Computed values

Formula  Space group  Case  Functional  Computed bandgap energy [eV]  experiment
ZnIn₂GeO₆  R3, #146  -  PBEsol  1.38  -
C₄H₁₂Si  Pnma, #62  external pressure of 4 GPa  DD-PBE0  9.75  -
Zr₆AlSnC₂  Fm-3m, #225  fixed Ti₆AlSnC₂ cell  HISS  0.00  -
C₈H₆N₂O₂Te₄  P-1, #2  biaxial ε∥ = -1.5%, (010) plane  HSEsol  0.00  -
TaNbCo₃Al₃  P4mm, #99  biaxial ε∥ = -1%, (001) plane  PBEsol  0.00  -
B6O  R-3m  -  PBEsol  1.84  -
Nb₂TiMo  P4/mmm, #123  +1% axial strain in the [001] direction  r²SCAN  0.00  -
ordered Hf₀.₅Ti₀.₅SeTe  Cm, #8  -  vdW-DF-cx  0.00  -
UPt2In  I4/mmm  +3% biaxial strain in the (001) plane, other dimensions held  PBEsol  0.00  -
Au₃PTe₂S₂  Pc, #7  fixed Ag₃PTe₂S₂ cell  HSE06  1.10  -
alpha-CuGaO₂  -  +2.25% [1-100]/[0001] shear strain  B3LYP  2.85  unstrained CuGaO2 (R-3m): band gap 2.55 eV (powder, optical absorption)
PdRuSi₂  P4mm, #99  fixed NiPdSi₂ cell  HSE06  0.00  -
Si₂GeC₃  Cm, #8  biaxial ε∥ = -0.8%, (100) plane  GFN1-xTB (tight binding)  2.44  -
Zr₂PtSi₂  Immm, #71  -  HSE06  0.00  -
RhCu₄Al₅  C2/m, #12  biaxial ε∥ = +1.5%, (010) plane  HSE06  0.00  -
36H-SiC  P3m1, #156  biaxial ε∥ = -0.5%, (0001) plane  HSE06  2.71  unstrained SiC (phase not stated): band gap 3.1 eV (polytype with 50% hexagonality)